Computed values

rock-salt tantalum monocarbide [#225] was studied in GGA-PBE, where its V/N equals 11.2 Å^3/atom. As measured, TaC (Fm-3m) has a volume of 11.04 Å³/atom (diffraction). TiWN [#129] was studied in PET-MAD-S 1.6 (machine-learned potential), where its V/N equals 12.0 Å^3/atom. Within GW (G0W0 from PBEsol), GaB₂N₂P [#119] is found to have a calculated energy band gap of 1.77 eV. platinum monosulfide (PtS) [#131] was studied in PET-OMat-S (machine-learned potential), where its V/N equals 19.0 Å^3/atom. Experimentally, it has a volume of 18.36 Å³/atom (diffraction). Within GGA-PBEsol, Al3P2N [Imm2] is found to have a V/N of 16.5 Å^3/atom. Within vdW-DF-cx, Li4HI3 [Pm-3m] (remark: doubtful: the cell and its end members may not have kept one structure) is found to have a ΔE_mix vs. Fm3̄m LiH and Fm3̄m LiI of 180.1 meV atom⁻¹. AgCuAl₂ [#187] was studied in EAM (force field) (remark: doubtful: it relaxed to a cell whose proportions differ from the given one's by over 8%), where its elastic constant C44 equals 21.32 GPa, its ν_VRH equals 0.371, its longitudinal sound velocity vl (polycrystalline) equals 4.867 km/s, its vt (polycrystal) equals 2.205 km/s and its Debye temperature from elastic constants equals 296.1 K. Within GLLB-SC, cubic lithium sulphide (under 5 GPa) is found to have a calculated direct gap Eg,dir of 7.258 eV. Within GGA-PBE, CaF2-type PtGa₂ (+2% (110) biaxial strain) (remark: doubtful) is found to have an elastic strain energy of 6.201 meV atom⁻¹. LiNi₂Si [#225] was studied in SevenNet-0 (machine-learned potential), where its formation energy from the elements equals -0.50 eV per atom. B2 ScIr [#221] was studied in LAK, where its formation energy from the elements equals -1.21 eV per atom. Measurements on it find a formation enthalpy of -180 kJ/mol (give or take 0.031, by direct synthesis calorimetry). AlB2-type yttrium diboride was studied in GGA-PBE, where its formation energy from the elements equals -0.58 eV per atom. Within GGA-PBEsol, cesium auride (CsAu) [#221] is found to have a ν_VRH of 0.271, a longitudinal sound velocity vl (polycrystalline) of 1.847 km/s, a vt (polycrystal) of 1.036 km/s and a Debye temperature from elastic constants of 104.2 K. When it is measured, the Debye temperature is 72 K (CsCl type, 4.2 K, from recoil-free fraction relative to metallic Au, at 1 bar, 197Au Mössbauer spectroscopy). D022 niobium trialuminide was studied in r²SCAN (remark: doubtful), where its bulk resistivity × MFP, c direction equals 71.45 10⁻¹⁶ Ω m². Within MACE-MPA-0 (machine-learned potential), TiWMoNi [F-43m] is found to have a longitudinal sound velocity vl (polycrystalline) of 5.220 km/s, a vt (polycrystal) of 2.396 km/s and a Debye temperature from elastic constants of 328.7 K. Within r²SCAN, YSeH [#187] (under uniaxial strain of +1.6% in the [112̄0] direction) is found to have a V/N of 16.8 Å^3/atom. 3C-silicon carbide [#216] (under 10 GPa) was studied in PW91, where its average electron effective mass equals 0.28 mₑ. When SiC (zincblende, F-43m) at ambient pressure is measured, the electron mass is 0.31 m_e. pyrite iron(II) disulfide (under 15 GPa) was studied in GGA-PBE, where its calculated direct gap Eg,dir equals 0.395 eV. Within GGA-PBEsol, Na₂HgO₂ [#139] is found to have a K0 of 47 GPa. Within r²SCAN+D3(BJ), ordered In₀.₂₅Al₀.₇₅P [#115] (remark: doubtful) is found to have an average electron effective mass of 0.33 mₑ. Within GGA-PBEsol, NaCl-type zirconium monoboride is found to have a density of states within about 0.2 eV of the Fermi energy of 0.577 states/eV per atom, an average electron speed at the Fermi level of 6.470 10⁵ m/s, an unscreened plasma energy averaged over polarisation directions of 6.797 eV and a ρ0λ averaged over transport directions of 7.183 10⁻¹⁶ Ω m². AlBP₂ [#160] (under uniaxial strain of +0.8% in the [0001] direction) was studied in GGA-PBEsol, where its vt (polycrystal) equals 5.269 km/s and its Debye temperature from elastic constants equals 690.6 K. Ca2N [R-3m] (at 2 GPa) was studied in GGA-PBEsol, where its V/N equals 22.0 Å^3/atom. In the lab, Ca2N (R-3m) at ambient pressure shows a volume of 24.02 Å³/atom (298 K, diffraction). rock-salt magnesium sulphide (under uniaxial strain of +1.5% in the [110] direction) was studied in GW (G0W0 from PBEsol), where its calculated energy band gap equals 4.01 eV.